Calculated properties

wurtzite boron monophosphide
functional: Boltzmann equation in the hybrid HSE06
coherence fraction κ_C/κ_L at room temperature (HSE06, BTE): 0.01 %
κ_ph anisotropy ratio (max/min, 300 K, HSE06-BTE): 1.24
lowest directional lattice thermal conductivity at room temperature from the Boltzmann transport equation with HSE06: 408.07 W m-1 K-1
mean fractional phonon linewidth ⟨Γ/ω⟩ at room temperature from HSE06: 0.1 %
orientation-averaged phonon thermal conductivity at room temperature calculated with the HSE06 hybrid functional: 472.32 W m-1 K-1
measured: BP (F-43m): thermal conductivity 490 W/(m K) (295 K, time-domain thermoreflectance)

CaBe₂As₂ (P-3m1, No. 164)
functional: HSE
formation enthalpy: -0.72 eV/atom

MgSnAsP (I212121)
functional: r²SCANh
calculated E_g^dir: 1.86 eV
calculated energy gap including spin-orbit interaction: 1.82 eV
crystallographic density D_x: 3.96 g/cm^3
energy relative to competing phases: 4 meV atom⁻¹

KGe₃As₃ (Pnma, No. 62)
functional: HSE
calculated E_g^dir: 1.30 eV

Pb₃SnTe₄ (P4/mmm, No. 123)
functional: r²SCAN+rVV10
shear modulus of elasticity: 28 GPa
Young's modulus of elasticity: 70 GPa

Ti3O(PO4)3 (P21/m)
functional: r²SCAN
net spin moment: 0.00 μB/atom

Y2GeI2 (R-3m)
functional: G₀W₀@r²SCAN
electron energy at the onset of rapid impact ionization from G0W0: 3.74 eV
calculated E_g (G0W0, as used in the ionization rates): 0.83 eV
onset energy of fast impact ionization for holes (G0W0): 4.4 eV
G0W0 quasiparticle lifetime of electrons 15 eV above the conduction band minimum: 0.46 fs

YAu₂Zn₃ (30-31) surface (P6/mmm, No. 191)
functional: r²SCAN
remark: perhaps lowered by a distortion
surface energy: 1.24 J/m2

Ca3Ga3TaSi2O14 (P321), (11-21) surface
functional: r²SCAN
surface energy: 1.16 J/m2

Nd₅V₂O₁₂ (C2/m, No. 12)
functional: r²SCAN
remark: 4f moments left out; the magnetic order is undecided
largest local moment: 0.41 μB
magnetization: 0.00 T
E(lowest non-FM order) − E(FM): -1 meV per magnetic atom

TiTa₂Nb₂ (C2/m, No. 12)
functional: r²SCAN
bulk modulus K: 171 GPa

Ag₂MgSiTe₄ (I-42m, No. 121)
functional: r²SCAN
lattice thermal conductivity along the a axis at room temperature from the Boltzmann transport equation with r2SCAN: 1.33 W m-1 K-1
lattice thermal conductivity along the b axis at room temperature (BTE, r2SCAN): 1.33 W m-1 K-1
lattice thermal conductivity κ_L in the c direction at room temperature from the phonon BTE with the r2SCAN functional: 0.94 W m-1 K-1
thermal-conductivity-weighted median phonon mean free path at room temperature from r2SCAN BTE calculations: 31.2 nm
directionally averaged lattice thermal conductivity κ_l at room temperature for a monoisotopic composition (Peierls–Boltzmann equation, r2SCAN): 1.22 W m-1 K-1
four-phonon scattering rate of heat-carrying phonons normalized to their total rate at room temperature (Boltzmann equation, r2SCAN functional): 25.1 %

Na2HgSnS4 (I-4)
functional: HSE
calculated E_g^dir: 2.59 eV
calculated energy gap including spin-orbit interaction: 2.58 eV

In3Se2 (R-3m)
functional: rev-vdW-DF2
volume per atom: 27.2 Å³/atom

ScTe₅ (P-1, No. 2), temperature: 300, grain: 50
functional: r²SCAN
phonon thermal conductivity κ_ph in the direction where it is highest, from the Boltzmann equation with r2SCAN at room temperature: 0.75 W m-1 K-1
directionally averaged lattice thermal conductivity κ_l at room temperature for a monoisotopic composition (Peierls–Boltzmann equation, r2SCAN): 0.51 W m-1 K-1
four-phonon scattering rate of heat-carrying phonons normalized to their total rate at room temperature (Boltzmann equation, r2SCAN functional): 11.4 %
thermal-conductivity-weighted median phonon mean free path at room temperature from r2SCAN BTE calculations: 7.4 nm
lattice thermal conductivity along the a axis at room temperature from the Boltzmann transport equation with r2SCAN: 0.52 W m-1 K-1
lattice thermal conductivity along the b axis at room temperature (BTE, r2SCAN): 0.42 W m-1 K-1

RbIn₃O₅ (Pnma, No. 62)
functional: r²SCANh
calculated band gap E_g: 2.92 eV